First-principles data

compound	space group	case	functional	remark	result	experiment
GeS	Cmcm	-	r2SCAN+rVV10	-	electron band mass 0.25 m_0	-
dhcp Al	P6<sub>3</sub>/mmc	-	DFT-PBEsol	-	atomic volume 16.3 Å³ per atom	Al (Fm-3m): volume = 16.60 Å³/atom (diffraction)
SnSe2	Ibam	+1.5% uniaxial strain along [100]	HSE06@PBE	doubtful: the k-points may have missed a band edge, or a crossing of bands	calculated minimum vertical band gap 2.371 eV	unstrained SnSe2 (CdI2 type (C6), P-3m1): smallest direct gap = 1.62 eV (direct transition, optical absorption)
Ru<sub>4</sub>CSi<sub>3</sub>	R3	-	DFT-r2SCAN	-	formation energy from the elements -0.22 eV atom⁻¹	-
HfTa2Nb2C5	R-3m	-1.5% biaxial strain in the (0001) plane	DFT-PBEsol	-	DOS within ~0.2 eV of E<sub>F</sub> 0.288 states/eV per atom	-
HfSnS<sub>4</sub>	P-3m1	-	PBE+D3(BJ)	-	min. optical phonon freq. at Γ (imag. as negative) 26.17 cm⁻¹; average ε<sub>∞</sub> 8.292	-
NaCuO	I4/mmm	-	PW91	-	atomic volume 15.7 Å³ per atom	volume = 15.27 Å³/atom (diffraction)
ordered Sn<sub>0.2</sub>Si<sub>0.3</sub>Ge<sub>0.5</sub>	R3m	uniaxial ε_[1-100] = -4.5%, ε<sub>⊥</sub> = 0	DFT-PBE	-	calculated band-gap energy 0.00 eV	-
CaIrO3-type Ga<sub>2</sub>O<sub>3</sub>	-	-	DFT-r2SCAN	doubtful: it includes the strain energy of another functional's geometry	total energy with respect to the C2/m structure 281.2 meV per atom	-
AuInSn3	Cc	-1.5% uniaxial strain along [001]	DFT-PBE	-	DOS within ~0.2 eV of E<sub>F</sub> 0.415 states/eV per atom; strain energy per atom 0.961 meV per atom; tension-positive uniaxial stress -0.641 GPa	-
W<sub>2</sub>MoS<sub>3</sub>Se<sub>3</sub>	Cm	(001) biaxial strain, ε<sub>∥</sub> = +1.5%, ε<sub>⊥</sub> = 0	optB86b-vdW	-	calculated band-gap energy 0.80 eV	-
In<sub>3</sub>AgSn	Cm	-	DFT-PBEsol	-	calculated band-gap energy 0.00 eV	-